DFT results

- monoclinic Sb4S3Te3 in C2/m: PET-OMat-S (machine-learned potential) (remark: doubtful: it includes the strain energy of another functional's geometry) heat of formation -0.12 eV atom⁻¹
- tetragonal SnHfPb2O6 in P4/mmm: SevenNet-0 (machine-learned potential) average volume per atom 14.2 A^3/atom
- orthorhombic GaIn2P2Sb in Imm2: AM05 calculated VBM–CBM gap 0.22 eV
- cubic ZrOS in F-43m: PBE average volume per atom 16.0 A^3/atom; vs measured: ZrOS (P213): volume = 15.40 Å³/atom (diffraction)
- monoclinic CuAgZr4 in C2/m, +1.5% [010] uniaxial strain: r²SCAN DOS within ~0.2 eV of EF 0.606 states/eV per atom, E_strained − E_unstrained 1.491 meV per atom, uniaxial stress σ (positive in tension) 1.588 GPa
- trigonal AlScN2 in P3m1: r2SCANh+SOC calculated VBM–CBM gap 4.35 eV
- trigonal VAlC2 in P3m1, (0001)-plane biaxial strain: -2%: PBEsol lattice parameter along the a axis 3.329 Å, lattice parameter c 8.468 Å, crystallographic density Dx 4.165 g/cm3, mean nearest-neighbor separation 1.938 Å, smallest first-neighbour distance of vanadium 1.928 Å, longest center-to-vertex distance in the V coordination polyhedron 2.058 Å
- monoclinic Mn2Cs3O2F7 in C2/c: PBE+U heat of formation -2.55 eV atom⁻¹
- tetragonal NbSnSr2O6 in P4/mmm, at 9 gigapascals: r²SCAN (remark: doubtful) lattice parameter c 8.028 Å
- orthorhombic AlInSb2 in Pmn21, (100)-plane biaxial strain: +1.5%: PBEsol E_strained − E_unstrained 4.092 meV per atom, ⟨σ∥⟩ (tension positive) 1.373 GPa
- monoclinic Ni5Ti2Li5O12 in C2: PBE+U average volume per atom 9.0 A^3/atom
- CdSnO2 in Cmc21: LDA (remark: doubtful: it includes the strain energy of another functional's geometry) heat of formation -1.36 eV atom⁻¹
- tetragonal Ru2SnPb3O9 in P4/mmm: PBEsol DOS within ~0.4 eV of EF 0.370 states/eV per atom, near-EF spin polarization -17.30 %, largest local magnetic moment (spin contribution) 0.960 Bohr magnetons
- hexagonal ZnSnSe2 in P-6m2: r2SCAN+rVV10 lattice parameter along the a axis 3.968 Å, lattice parameter c 17.82 Å, crystallographic density Dx 4.675 g/cm3, mean nearest-neighbor separation 2.544 Å
- RuAl2B6 in R-3m: MACE-MPA-0 (machine-learned potential) heat of formation 0.02 eV atom⁻¹
- α-InCuSe2, (100)-plane biaxial strain: +2.4%: PET-OMat-S (machine-learned potential) E_strained − E_unstrained 4.797 meV per atom, ⟨σ∥⟩ (tension positive) 1.265 GPa
- tetragonal NbAlSr2O6 in I4/m: PBEsol average volume per atom 11.7 A^3/atom
- monoclinic MoNb2Ti2N5 in Cm, (001) biaxial strain, ε∥ = +3.6%, ε⊥ = 0: PBEsol mean nearest-neighbor separation 2.127 Å, smallest first-neighbour distance of titanium 2.086 Å, longest center-to-vertex distance in the Ti coordination polyhedron 2.257 Å
- monoclinic NbTa2CN2 in Cm: PBE DOS within ~0.4 eV of EF 0.237 states/eV per atom
- orthorhombic Ag2NiPd in Pmmm, FM state: PBE average volume per atom 15.4 A^3/atom
- wurtzite LiBr in P63mc, -4.5% [1-100] uniaxial strain: GW (G₀W₀@PBE) calculated VBM–CBM gap 7.32 eV; vs measured: unstrained LiBr (rock salt, Fm-3m): band gap = 7.6 eV (mostly low-temperature values)
- Be3ZnSSe3 in R3m: PET-OMat-S (machine-learned potential) (remark: without LO-TO splitting) top zone-centre optical mode 553 cm⁻¹
- zinc-blende SiGe, (110) biaxial strain, ε∥ = +3.6%, ε⊥ = 0: HSEsol calculated lowest direct bandgap 1.500 eV
- rhombohedral LuYO3 in R-3c: PBEsol hole conductivity effective mass (directional harmonic mean) 0.855 mₑ